Crystal & Symmetry & System & Theory & Remark & Result & measured \\
\hline
tetragonal V$_5$MoRu$_4$ & P4/mmm & - & PBEsol & - & mean atomic volume 13.3 A^3/atom & - \\
monoclinic Ru$_3$CoCu$_6$Al$_2$ & Cm & +1.5% strain applied along the [010] axis & PBEsol & - & distance from copper to the furthest atom in its first coordination sphere 3.080 Å; average strain perpendicular to the loading direction -0.648 % & - \\
orthorhombic PbSn$_2$Te$_3$ & Immm & - & LDA & - & calculated energy band gap 0.15 eV & - \\
tetragonal CsRbPtH$_4$ & I$\bar{4}$m2 & - & PET-OMat-S (machine-learned potential) & - & Hill-averaged shear modulus G$_H$ 5.91 GPa; Young's modulus (Voigt–Reuss–Hill average) 15.30 GPa; second-order elastic constant C$_{11}$ 17.63 GPa; second-order elastic constant C$_{12}$ 10.13 GPa; second-order elastic constant C$_{13}$ 7.36 GPa; second-order elastic constant C$_{33}$ 27.67 GPa & - \\
tetragonal sulphur & P4$_2$/mnm & - & rVV10 & - & mean atomic volume 23.8 A^3/atom & S (Fddd): volume = 25.52 Å³/atom (diffraction) \\
Co2PdPtFe8 & C2/m & - & LDA & - & total magnetic moment per atom 2.05 μB per atom & - \\
orthorhombic ZrCoSi & Pnma & biaxial ε$_∥$ = -1.5%, (100) plane & HSE06 & - & calculated energy band gap 0.00 eV & - \\
In6AsS4 & Cmcm & - & PBEsol & - & mean atomic volume 24.8 A^3/atom & - \\
tetragonal TaNb$_2$Mn$_3$ & I4/mmm & ordered I4/mmm structure with 56% unlike-atom pairs & MS-PBEl & - & density of states N(E) averaged over approximately E$_F$ ± 0.4 eV 0.324 states/eV per atom & - \\
tetragonal Pt$_2$Si$_3$ & P$\bar{4}$c2 & - & LAK & doubtful: it includes the strain energy of another functional's geometry & ΔE$_f$ -0.05 eV per atom & - \\
rhombohedral Pb$_2$Hf$_7$O$_{16}$ & R$\bar{3}$ & - & SOGGA & doubtful: it includes the strain energy of another functional's geometry & ΔE$_f$ -3.20 eV per atom & - \\
tetragonal Fe$_5$Co$_4$Ni & P4/mmm & - & EAM (force field) & - & lowest zone-centre optic mode frequency (negative when imaginary) 88.09 cm^-1 & - \\
hexagonal Sc$_6$CuTeSe & P$\bar{6}$2c & - & PET-OMat-S (machine-learned potential) & - & Hill-averaged shear modulus G$_H$ 34.31 GPa; Young's modulus (Voigt–Reuss–Hill average) 88.91 GPa; frequency of the highest optical mode at Γ in the computed cell 252.7 cm^-1; total energy with respect to the P$\bar{6}$-ordered phase 7.757 meV/atom; Poisson's ratio (Hill) 0.296; polycrystalline longitudinal elastic wave velocity v$_l$ 5.007 km/s & - \\
orthorhombic IrPtNiSi$_3$ & Pmm2 & - & PBEsol & - & density of states N(E) averaged over approximately E$_F$ ± 0.2 eV 0.419 states/eV per atom & - \\
rhombohedral Fe$_{12}$Si$_5$ & R32 & - & r²SCAN & - & mean atomic volume 11.7 A^3/atom & - \\
Pd4NiAgSn2 & Pmmm & - & LDA & - & density of states N(E) averaged over approximately E$_F$ ± 0.2 eV 0.472 states/eV per atom & - \\
Hf4InGaC2 & R-3m & - & HSE06 & - & calculated energy band gap 0.00 eV & - \\
trigonal TiSn$_3$S$_8$ & P3m1 & -1% strain applied along the [1$\bar{1}$00] axis & PBE0-1/3 & - & calculated smallest direct gap 2.755 eV & - \\
orthorhombic MoFe$_3$ & Cmcm & - & PBEsol & - & ΔE$_f$ 0.07 eV per atom & - \\
tetragonal SrAg$_6$As$_2$ & P4/mmm & external pressure of 6 GPa & r²SCAN & - & lattice parameter a 4.142 Å; unit cell dimension c 9.849 Å; crystal density 8.694 g cm⁻³; mean NN distance 2.749 Å; minimum first-shell coordination distance d$_{min}$ of As 2.608 Å; distance from arsenic to the furthest atom in its first coordination sphere 2.652 Å & - \\
triclinic silicon dioxide & P1 & - & r²SCAN & - & m$_e$* 0.58 mₑ & SiO2 (amorphous): electron mass = 0.5 m_e (film, tunnelling effective mass, thermally grown thin oxide, Fowler-Nordheim tunnelling) \\
tetragonal GeSi$_7$ & P$\bar{4}$m2 & - & r²SCAN & without LO-TO splitting & highest-frequency Γ mode without LO–TO splitting 509 cm^-1 & - \\
Ta5VRhNi & P1 & P1 order with 58% unlike pairs & r²SCAN & - & density of states N(E) averaged over approximately E$_F$ ± 0.4 eV 0.884 states/eV per atom; total energy with respect to the Pmm2-ordered phase 3.316 meV/atom & - \\
Cd6S2SeTe3 & P3m1 & +1% uniaxial strain along [0001] & SevenNet-l3i5 (machine-learned potential) & - & energy difference ΔE with respect to the unstrained lattice 0.512 meV/atom; applied uniaxial stress (σ > 0 for tension) 0.521 GPa & - \\
tetragonal TaCrIr$_6$ & P4/mmm & - & HSE06 & - & calculated energy band gap 0.00 eV & - \\
monoclinic IrPt$_5$ & C2/m & external pressure of 8 GPa & PBEsol & - & calculated energy band gap 0.00 eV & - \\
double perovskite Sr$_2$CoNbO$_6$ & Fm$\bar{3}$m & - & HSE06 & - & calculated energy band gap 3.71 eV & - \\
monoclinic La$_4$As$_2$SbBi & P2/m & +2.4% strain applied along the [100] axis & PET-OMAD-S (machine-learned potential) & - & mean atomic volume 32.1 A^3/atom & - \\
tetragonal Fe$_3$PtNi$_{12}$ & P4/mmm & - & HSE06 & - & density of states N(E) averaged over approximately E$_F$ ± 0.4 eV 0.291 states/eV per atom; spin polarization near the Fermi level -37.26 %; maximum site-projected spin moment 3.551 μ_B & - \\
monoclinic La$_4$Pd$_3$Rh & Cm & chemically ordered, Cc & PET-MAD-S 1.6 (machine-learned potential) & - & polycrystalline transverse sound velocity 1.300 km/s; θ$_D$ from elastic constants 150.4 K & - \\
tetragonal Hf$_4$ZrRh & P4/mmm & - & PET-OMAD-S (machine-learned potential) & - & second-order elastic constant C$_{44}$ 51.46 GPa; Poisson's ratio (Hill) 0.345; polycrystalline longitudinal elastic wave velocity v$_l$ 3.470 km/s; polycrystalline transverse sound velocity 1.690 km/s; θ$_D$ from elastic constants 208.0 K & - \\
trigonal Ba$_3$Y$_2$MoO$_9$ & P$\bar{3}$m1 & - & r2SCAN-L & - & directional harmonic mean hole mass ⟨1/m$_h$*⟩⁻¹ 1.334 mₑ & - \\